DFT results

Nb₇P₄(101̄) surface (C2/m, No. 12) by r²SCAN → surface energy σ 2.00 J/m²
Sr₃Ga₄O₉ (P1̄, No. 2) by an optimally tuned hybrid (PBE-based, with a spin-orbit correction) → theoretical band gap indirectness (E_dir − E_g) from the optimally tuned hybrid 0.05 eV
copper indium telluride (I4̄2d, No. 122) by r²SCAN → crystal density 5.94 g/cm3, energy above the convex hull of competing phases -31 meV/atom, atomization energy per atom 3.07 eV/atom; vs experimental value: density = 6.1 g/cm³ (chalcopyrite), cohesive energy = 2.78 eV per atom (mass spectrometry)
Ba16Hf3Ti12GeO48 (I4mm) by HSE06 → ΔE_f -3.20 eV/atom
Ga₄As₃P (P4̄3m, No. 215), Ga-site Zn (ZnGa) by the study of a defect (r²SCAN, against HSE06's band edges) → dopant formation energy at mid-gap -0.22 eV
W5Si3 (I4/mcm) by r²SCAN → crystal density 14.60 g/cm3, atomization energy per atom 6.89 eV/atom, DOS at E_F 0.46 per eV per atom; vs experimental value: density = 14.4 g/cm³ (298 K)
MgO (F-43m) by r²SCAN+rVV10 → compression modulus 127 GPa; vs experimental value: MgO (rocksalt, Fm-3m): bulk modulus = 161.6 GPa (single crystal, ultrasonic resonance)
RbAg₂In₃ (Cmcm, No. 63), neutral In vacancy defect (VIn) by r²SCAN → change in net magnetic moment per vacancy 0.00 μ_B
InAlTe₃(010) surface (Cc, No. 9) by r²SCAN → surface energy σ 0.27 J/m²
Sr₅Ge₂N₆ (C2/c, No. 15) by HSE06 → theoretical minimum direct energy gap 2.66 eV, theoretical band gap including spin-orbit coupling 2.54 eV, crystal density 4.90 g/cm3, energy above the convex hull of competing phases -33 meV/atom
Co₂Al₂Si (P3̄m1, No. 164) by r²SCAN → volume per atom 12.6 Å^3/atom
La2CdSe4 (Fd-3m), (310) surface by r²SCAN+rVV10 → surface energy σ 0.59 J/m²